## RhAgCu in P3m1
DFT (PBEsol) results
remark: doubtful
mean carrier speed at the Fermi energy: 3.538 10⁵ m/s

## hexagonal close-packed iridium
DFT (PBEsol) results
remark: doubtful
mean carrier speed at the Fermi energy: 5.362 10⁵ m/s

## Ni3Fe in Fm-3m
DFT (PBE) results
mean carrier speed at the Fermi energy: 2.458 10⁵ m/s
maximum local spin moment: 2.833 Bohr magnetons
experimental value: Ni3Fe (Pm-3m): ordered moment 3 μB (for Fe, ordered alloy, approximate value, neutron scattering)

## Li2CdPb in F-43m
revPBE results
remark: doubtful
mean carrier speed at the Fermi energy: 7.735 10⁵ m/s

## FeSi in Pm-3m
RPBE results
mean carrier speed at the Fermi energy: 2.289 10⁵ m/s
E − E(P213): 25.25 meV atom⁻¹

## GdZn2 in P6/mmm, at 3 GPa
r2SCAN meta-GGA results
mean carrier speed at the Fermi energy: 4.738 10⁵ m/s
DOS spin polarization near E_F: 14.67 %
maximum local spin moment: 6.962 Bohr magnetons

## CsCl-type ZrOs
r2SCAN meta-GGA results
remark: doubtful
mean carrier speed at the Fermi energy: 7.335 10⁵ m/s

## MgGePBi in R3m, at 8 GPa
DFT (PBE) results
mean carrier speed at the Fermi energy: 9.259 10⁵ m/s

## HfZrCSe in R3m, (0001)-plane biaxial strain: -2.4%
DFT (PBEsol) results
remark: doubtful
mean carrier speed at the Fermi energy: 5.227 10⁵ m/s

## NiCu2 in I4/mmm
rev-vdW-DF2 results
mean carrier speed at the Fermi energy: 4.587 10⁵ m/s

## Al3In in I4/mmm, -2% biaxial strain in the (001) plane
RPBE results
remark: doubtful
mean carrier speed at the Fermi energy: 14.62 10⁵ m/s

## selenium (Se) in Pmma, (100)-plane biaxial strain: -1.2%
DFT (PBEsol) results
remark: doubtful
mean carrier speed at the Fermi energy: 11.43 10⁵ m/s

## SnAg2Cd in Fm-3m, under 12 GPa
DFT (PBE) results
remark: doubtful
mean carrier speed at the Fermi energy: 10.31 10⁵ m/s

## CoAgAl in I4mm, -1.6% [001] uniaxial strain
DFT (PBE) results
mean carrier speed at the Fermi energy: 4.330 10⁵ m/s
strain energy: 0.808 meV atom⁻¹
axial stress under uniaxial loading (tensile positive): -1.196 GPa

## HfZrN2 in P-6m2, +1% [1-100] uniaxial strain
optB86b-vdW results
remark: doubtful
mean carrier speed at the Fermi energy: 4.612 10⁵ m/s

## TaAgCo2 in P4/mmm, at the lattice parameters of TaRuCo2
DFT (PBEsol) results
mean carrier speed at the Fermi energy: 2.822 10⁵ m/s
maximum local spin moment: 0.000 Bohr magnetons
direction-averaged Drude plasma frequency: 2.712 eV
ω_p (basal plane): 2.613 eV
free-carrier plasma energy in the c direction: 2.899 eV
direction-averaged resistivity scaling figure of merit (ρ_0λ): 31.48 10⁻¹⁶ Ω m²

## HgSnS2 in P4mm
DFT (PBE) results
mean carrier speed at the Fermi energy: 8.096 10⁵ m/s

## In2NAs in P-4m2
DFT (PBEsol) results
mean carrier speed at the Fermi energy: 2.732 10⁵ m/s
VRH shear modulus G: 26.18 GPa
modulus of elasticity (Hill average): 71.06 GPa
elastic stiffness constant C11: 117.7 GPa
elastic stiffness constant C12: 64.12 GPa
elastic stiffness constant C13: 69.86 GPa

## Mn2SSe in P3m1, (10-10) plane strained biaxially by +1.6%, remaining dimensions unchanged
DFT (PBEsol) results
remark: not the ground state
mean carrier speed at the Fermi energy: 1.632 10⁵ m/s
maximum local spin moment: 4.255 Bohr magnetons
strain energy: 2.622 meV atom⁻¹
average in-plane normal stress (+ tensile, − compressive): 1.660 GPa

## Ni2NH in P-4m2
BLYP results
mean carrier speed at the Fermi energy: 1.666 10⁵ m/s

## InGaNSb in P3m1, (0001)-plane biaxial strain: +0.5%
DFT-LDA results
remark: doubtful
mean carrier speed at the Fermi energy: 4.214 10⁵ m/s

## body-centered cubic gold
DFT (PBE) results
mean carrier speed at the Fermi energy: 13.75 10⁵ m/s
elastic stiffness constant C11: 131.7 GPa
elastic stiffness constant C12: 141.2 GPa
elastic stiffness constant C44: 55.19 GPa

## PdNi2 in P-3m1
DFT (PBEsol) results
mean carrier speed at the Fermi energy: 2.569 10⁵ m/s
DOS spin polarization near E_F: -76.54 %
VRH shear modulus G: 88.71 GPa
modulus of elasticity (Hill average): 233.6 GPa
elastic stiffness constant C11: 348.5 GPa
elastic stiffness constant C12: 155.6 GPa

## full-Heusler FeCo2Si
PW91 results
mean carrier speed at the Fermi energy: 2.446 10⁵ m/s
maximum local spin moment: 2.639 Bohr magnetons
experimental value: ordered moment 2.6 μB (L2_1 full Heusler, for Fe, 300 K, XMCD at L2)

## AgAl in R-3m
DFT (PBEsol) results
remark: doubtful
mean carrier speed at the Fermi energy: 9.200 10⁵ m/s

## TiPd3 in Pm-3m, at the lattice parameters of TiRh3
DFT (PBE) results
mean carrier speed at the Fermi energy: 2.694 10⁵ m/s

## Ga3Li in Pm-3m, -2.4% biaxial strain in the (111) plane
DFT (PBEsol) results
remark: doubtful
mean carrier speed at the Fermi energy: 12.28 10⁵ m/s

## NbIr in Pmma
r2SCAN meta-GGA results
remark: doubtful
mean carrier speed at the Fermi energy: 4.361 10⁵ m/s

## fcc chromium dihydride
DFT (PBE) results
remark: not the ground state
mean carrier speed at the Fermi energy: 3.300 10⁵ m/s
DOS spin polarization near E_F: 19.98 %
maximum local spin moment: 0.832 Bohr magnetons

## rock-salt cerium monoxide, (111)-plane biaxial strain: -1%
PBE+SOC results
mean carrier speed at the Fermi energy: 1.617 10⁵ m/s

## TiCd in P4/nmm, at the lattice parameters of TiAg
WC results
remark: doubtful
mean carrier speed at the Fermi energy: 3.047 10⁵ m/s

## NiCdZn2 in P4/mmm
DFT-LDA results
remark: doubtful
mean carrier speed at the Fermi energy: 6.907 10⁵ m/s